Computed values

Calculations on α-CsReO4 (space group I41/amd) (at 6 GPa) with PET-OMat-S (machine-learned potential) yield an atomic volume of 18.6 Å3/atom. Calculations on Ga2In2PSb3 (space group R-3m) with r2SCAN yield a unit cell dimension a of 4.001 angstrom, a length of lattice vector c of 41.59 angstrom, a ρ of 6.611 g/cm3 and an average distance from each atom to its closest neighbor of 2.795 angstrom. With CHGNet 0.3.0 (machine-learned potential), we obtain for La2NiO6Ti (space group R-3) (remark: not the ground state; without LO-TO splitting) a top zone-centre optical mode of 598 cm-1. Calculations on Ag2Cu4Ir (space group Imm2) with LDA yield a density of states N(E) averaged over approximately E_F ± 0.2 eV of 0.557 states/eV per atom. Calculations on As2Ba2Hg (space group Cmc21) (-2.4% biaxial strain in the (001) plane) with evGW@r2SCAN yield a calculated E_g (direct) of 0.470 eV. With PBEsol, we obtain for InO4W (space group Cmmm) (+2% uniaxial strain along [010]) a density of states N(E) averaged over approximately E_F ± 0.2 eV of 0.229 states/eV per atom, an elastic strain energy of 3.602 meV atom⁻¹ and a uniaxial stress (tension positive) of 4.923 GPa. Calculations on Al3Cu2HfNiSc2 (space group Amm2) with r2SCAN yield an enthalpy of formation of -0.55 eV atom⁻¹. Calculations on CuNiPdSb (space group Pmmm) with HSE06 yield a lowest zone-centre optic mode frequency (negative when imaginary) of 78.60 cm-1. With MACE-MPA-0 (machine-learned potential), we obtain for Co8Pt (space group I4/mmm) (+0.5% uniaxial strain along [110]) an elastic strain energy of 0.182 meV atom⁻¹ and a uniaxial stress (tension positive) of 1.017 GPa. With GFN1-xTB (tight binding), we obtain for CaGa4O7 (space group C2/c) (+1.5% uniaxial strain along [010]) an atomic volume of 13.4 Å3/atom. Measurements on unstrained CaGa4O7 (C2/c) find a volume of 13.36 Å³/atom (diffraction). With PET-OMat-S (machine-learned potential), we obtain for Zn2Si2P3Bi (space group C2) a Voigt–Reuss–Hill shear modulus of 41.82 GPa, a Young's modulus (Voigt–Reuss–Hill average) of 103.9 GPa, a Poisson's ratio ν_H in the Hill approximation of 0.243, a v_L (polycrystal) of 5.151 km s⁻¹, a speed of sound (shear waves, polycrystal) of 3.003 km s⁻¹ and a Debye temperature (elastic) of 354.6 K. Calculations on C10H8Br2Fe (space group P21) (at 3 GPa) with PET-OMat-S+D3(BJ) (machine-learned potential) (remark: without LO-TO splitting) yield a top zone-centre optical mode of 3226 cm-1. When C10H8Br2Fe (P21) at ambient pressure is measured, the highest zone-centre phonon is 3110 cm⁻¹ (powder, 295 K, FTIR in KBr pellet). Calculations on Mn3Pd5Pt2 (space group P4/mmm) with PET-OMat-S (machine-learned potential) (remark: without LO-TO splitting) yield a top zone-centre optical mode of 240 cm-1. With r2SCAN-L, we obtain for MoSe8V2W (space group Cm) (-1.6% biaxial strain in the (100) plane) a density of states N(E) averaged over approximately E_F ± 0.4 eV of 0.413 states/eV per atom. Calculations on Sn4Hg2S3Te3 (space group Pm) (at 4 GPa) with r2SCAN yield a calculated E_g (direct) of 0.629 eV. Calculations on CuP2U (space group I4/mmm) (+4.5% biaxial strain in the (001) plane) with PBEsol yield an atomic volume of 16.2 Å3/atom.